Calculated properties

Compound & Symmetry & Case & Method & Remark & Result & lab value \\
\hline
Sr2RhAl & R3m, no. 160 & - & r²SCAN & - & density of states within about 0.2 eV of the Fermi level 0.679 states/eV per atom; mean Fermi velocity 4.554 10⁵ m/s & - \\
La3Pt3InGaSn & Pm & -4.5% biaxial strain in the (100) plane & MS1 & - & density of states within about 0.2 eV of the Fermi level 0.526 states/eV per atom & - \\
Ag3Cu4 & I4/mmm, no. 139 & biaxially strained by -3% in the (001) plane & BLYP & - & density of states within about 0.2 eV of the Fermi level 0.285 states/eV per atom & - \\
Sn4HgSeTe4 & I4mm, no. 107 & - & HSEsol & - & density of states within about 0.2 eV of the Fermi level 0.210 states/eV per atom & - \\
LaCoZn & P-62m, no. 189 & using the LaIrZn cell parameters & r²SCAN & - & density of states within about 0.2 eV of the Fermi level 0.731 states/eV per atom & - \\
ReAu3Cu & C2/c, no. 15 & - & HSE12s & - & density of states within about 0.2 eV of the Fermi level 0.276 states/eV per atom; spin polarisation near the Fermi level 3.47 %; largest spin moment on one atom 2.462 μB & - \\
Fe5Ga & Cmmm, no. 65 & - & PBEsol & - & density of states within about 0.2 eV of the Fermi level 0.887 states/eV per atom; spin polarisation near the Fermi level -12.75 %; largest spin moment on one atom 2.286 μB & - \\
TaSi3C4 & Amm2 & at 6 GPa & GFN1-xTB (tight binding) & - & density of states within about 0.2 eV of the Fermi level 0.510 states/eV per atom & - \\
ordered LuAs0.5Sb0.5 & R-3m, no. 166 & - & revTPSS & - & density of states within about 0.2 eV of the Fermi level 0.150 states/eV per atom; mean Fermi velocity 7.275 10⁵ m/s & - \\
Mo2FeGaN & P4/mmm & on the lattice of Cr2FeGaN & PBEsol & - & density of states within about 0.2 eV of the Fermi level 0.493 states/eV per atom; spin polarisation near the Fermi level -32.17 %; shear modulus (Hill average) 201.7 GPa; Young's modulus (Hill average) 531.8 GPa; elastic constant C11 1139 GPa; elastic constant C12 249.4 GPa & - \\
B1 zinc sulphide & - & rock-salt (B1) input geometry & PBEsol & - & density of states within about 0.2 eV of the Fermi level 0.245 states/eV per atom; mean Fermi velocity 3.658 10⁵ m/s; energy relative to the wurtzite structure 268.4 meV/atom & - \\
AgCu3 & C2/m, no. 12 & +2.4% biaxial (001) strain at constant perpendicular cell length & HSE06 & - & density of states within about 0.2 eV of the Fermi level 0.231 states/eV per atom; mean Fermi velocity 13.47 10⁵ m/s & - \\
Ti2Te3 & R-3, no. 148 & - & r²SCAN & - & density of states within about 0.2 eV of the Fermi level 0.695 states/eV per atom & - \\
γ-titanium aluminide & - & ε_[001] = -1%, uniaxial & HSE06 & - & density of states within about 0.2 eV of the Fermi level 0.556 states/eV per atom; mean Fermi velocity 5.431 10⁵ m/s; energy relative to the unstrained cell 0.945 meV/atom; uniaxial stress, positive in tension -1.673 GPa & - \\
Sc5HfAg4 & P4/mmm, no. 123 & - & PBEsol & - & density of states within about 0.2 eV of the Fermi level 0.976 states/eV per atom; shear modulus (Hill average) 37.40 GPa; Young's modulus (Hill average) 98.36 GPa; elastic constant C11 126.3 GPa; elastic constant C12 65.49 GPa; elastic constant C13 74.55 GPa & - \\
MnGa4 & Im-3m, no. 229 & - & r²SCAN & not the ground state & density of states within about 0.2 eV of the Fermi level 0.282 states/eV per atom; spin polarisation near the Fermi level 68.16 %; largest spin moment on one atom 1.146 μB; orbital moment of the most magnetic element -0.005 μB & ordered moment = 0.8 μB (for Mn, at 1.5 K, by neutron powder diffraction, on a polycrystal) \\
CuPdNi2Al2 & Amm2, no. 38 & - & r2SCAN+rVV10 & - & density of states within about 0.2 eV of the Fermi level 0.442 states/eV per atom & - \\
Nb2TaAl & P4/mmm, no. 123 & - & LDA & - & density of states within about 0.2 eV of the Fermi level 0.665 states/eV per atom; mean Fermi velocity 3.405 10⁵ m/s & - \\
MnFe4Co2Pt & I4/mmm & on the lattice of MnFe4Co2Ni & HSE06 & - & density of states within about 0.2 eV of the Fermi level 0.305 states/eV per atom; spin polarisation near the Fermi level -30.75 %; largest spin moment on one atom 3.351 μB & - \\
Fe2ZnSi & P4/mmm, no. 123 & - & MS-B86bl & - & density of states within about 0.2 eV of the Fermi level 0.818 states/eV per atom; mean Fermi velocity 2.894 10⁵ m/s; spin polarisation near the Fermi level -64.30 %; largest spin moment on one atom 0.683 μB & - \\
Ni2Cu & P-3m1 & +0.75% biaxial strain in the (0001) plane & revTPSS & - & density of states within about 0.2 eV of the Fermi level 1.244 states/eV per atom; mean Fermi velocity 2.669 10⁵ m/s; spin polarisation near the Fermi level -69.22 %; largest spin moment on one atom 0.494 μB; energy relative to the unstrained cell 1.172 meV/atom; mean in-plane stress, positive in tension 3.241 GPa & - \\
LuRu2GaC & Cmcm & - & GAM & - & density of states within about 0.2 eV of the Fermi level 0.473 states/eV per atom & - \\
HfTiSe3Te & Cm & - & r2SCAN+rVV10 & - & density of states within about 0.2 eV of the Fermi level 0.196 states/eV per atom & - \\
HfCo3B2 & P6/mmm, no. 191 & using the VCo3B2 cell parameters & PBEsol & - & density of states within about 0.2 eV of the Fermi level 0.470 states/eV per atom; largest spin moment on one atom 0.000 μB & - \\